Simulation summary

[r²SCAN] Pt5Ag3 [Amm2], -0.5% biaxial strain in the (001) plane: theoretical energy band gap = 0.00 eV
[PET-OMAD-S (machine-learned potential)] Ru2CuAl6 [C2/m], P = 10 GPa: cell volume per atom = 13.0 Å3/atom
[HSE06+D3(BJ)] XeF4 [I4/m], at 4 GPa: theoretical E_g^dir = 5.019 eV, hole conductivity effective mass (directional harmonic mean) = 2.204 m_e
[r²SCAN] CsTlMnCl4Br2 [I-4m2]: ΔH_f = -1.42 eV per atom
[vdW-DF-cx] PdP2F12 [P-1], on the lattice of PdAs2F12: theoretical energy band gap = 0.49 eV
[GGA-PBEsol] gallium(III) selenide (Ga2Se3) [P61]: ΔH_f = -0.56 eV per atom; vs expt.: Ga2Se3 (phase not stated): formation enthalpy -405.85 kJ/mol (298 K)
[SevenNet-0 (machine-learned potential)] bismuth niobate (BiNbO4) [P2/c]: cell volume per atom = 14.0 Å3/atom; vs expt.: BiNbO4 (P-1): volume 13.55 Å³/atom (diffraction)
[r²SCAN] AlBiO3 [C2/m], +2% biaxial strain in (001), no Poisson relaxation: average nearest-neighbor distance = 1.940 angstrom, shortest Al nearest-neighbour distance = 1.871 angstrom, maximum first-shell Al–neighbour separation r_max = 2.009 angstrom
[GGA-PBEsol] Y3TaCo8 [R3m]: N(E) within ~0.4 eV of E_F = 1.265 states/eV per atom, spin polarization near the Fermi level = -36.39 %, largest single-site spin moment (m_max) = 0.858 μ_B
[N12] Mg2PN3 [Cmc21], uniaxial strain ∥ [001]: -0.75%: median ħω of optical transitions = 9.250 eV, energy relative to the unstrained structure = 0.349 meV/atom, uniaxial tensile stress (negative in compression) = -1.268 GPa
[r²SCAN] AcCd2BiO6 [R3], ordering with R3 symmetry, 40% of pairs unlike: energy per atom referenced to the R3-ordered phase with 71% unlike pairs = 32.31 meV/atom
[GGA-PBEsol] Mn2NbS4 [C2/m]: ΔH_f = -0.81 eV per atom
[HSE06+D3] aluminum monosulfide (AlS) [P-3m1]: K_0 = 28 GPa
[GGA-PBEsol] CaH4O2Br2 [C2/m]: ε_s = 4.6
[MS1] C2H6Te6 [P21/c]: N(E) within ~0.4 eV of E_F = 0.198 states/eV per atom
[SCAN] NbMo2S3Se3 [P3m1] (remark: doubtful: it includes the strain energy of another functional's geometry): ΔH_f = -0.87 eV per atom
[r²SCAN] Ag7AuIn2Sb [Cm]: average In-site bond length (12 nearest neighbors) = 2.998 angstrom
[PET-OMat-S (machine-learned potential)] Sc2Fe2Al [Immm]: ΔH_f = -0.29 eV per atom
[PET-MAD-S 1.6 (machine-learned potential)] Pd2Cu3 [I4/mmm]: ΔH_f = -0.11 eV per atom
[HLE16] SnC2N2O2 [P-1]: theoretical E_g^dir = 4.409 eV
[MACE-MPA-0+D3(BJ) (machine-learned potential)] PtZr3S6Se2 [R-3m]: single-crystal elastic constant C44 = 12.89 GPa, Poisson's ratio (Hill) = 0.307, longitudinal wave velocity of the polycrystalline aggregate = 3.623 km s⁻¹, v_t (polycrystal) = 1.911 km s⁻¹, Debye temperature Θ_D from the average sound velocity = 225.8 K
[AM05] La3B2C2As2 [C2/m]: cell volume per atom = 20.3 Å3/atom
[HLE16] W3S2Se4 [P3m1], +1.5% strain along the [11-20] axis, no transverse cell relaxation: CBM effective mass = 0.53 m_e
[EAM (force field)] Ti2Ag3 [Cmcm]: Hill shear modulus = 32.32 GPa, Hill-averaged Young's modulus = 88.48 GPa, Poisson's ratio (Hill) = 0.369, longitudinal wave velocity of the polycrystalline aggregate = 4.432 km s⁻¹, v_t (polycrystal) = 2.022 km s⁻¹, Debye temperature Θ_D from the average sound velocity = 260.8 K
[GGA-PBEsol] V3Si4Ge2 [C2]: ΔH_f = -0.45 eV per atom
[r²SCAN] Zr6RuSi2 [P-62m], cell parameters taken from Zr6RuGa2: single-crystal elastic constant C33 = 158.4 GPa, single-crystal elastic constant C44 = 70.82 GPa, Poisson's ratio (Hill) = 0.286, longitudinal wave velocity of the polycrystalline aggregate = 5.395 km s⁻¹, v_t (polycrystal) = 2.954 km s⁻¹, Debye temperature Θ_D from the average sound velocity = 359.6 K
[HSE] BiS2 [C2/m]: cell volume per atom = 25.1 Å3/atom
[HSE] trirutile MgBi2O6, ε_biax = -1% in the (001) plane: theoretical E_g^dir = 1.078 eV, median ħω of optical transitions = 7.290 eV; vs expt.: unstrained MgBi2O6 (P42/mnm): band gap 1.8 eV (powder, optical band gap)
[SevenNet-0 (machine-learned potential)] D022 niobium trialuminide, strained +2.25% in shear between [100] and [001]: energy relative to the unstrained structure = 0.632 meV/atom, shear stress component = 0.567 GPa
[DFT-LDA] Ag2InSbSe4 [Cmme] (remark: doubtful: it includes the strain energy of another functional's geometry): energy relative to the I-4m2 ordering = 1.800 meV/atom
[GGA-PBEsol] PbPtO3 [Cmcm], cell parameters taken from BaPtO3: Hill shear modulus = 37.68 GPa, Hill-averaged Young's modulus = 98.75 GPa, Poisson's ratio (Hill) = 0.310, longitudinal wave velocity of the polycrystalline aggregate = 3.511 km s⁻¹, v_t (polycrystal) = 1.841 km s⁻¹, Debye temperature Θ_D from the average sound velocity = 257.8 K
[GGA-PBEsol] scheelite-type lutetium orthovanadate, strained +0.75% in shear between [001] and [100]: theoretical E_g^dir = 2.501 eV; vs expt.: unstrained LuVO4 (I41/amd): band gap 3.87 eV (luminescence excitation spectra)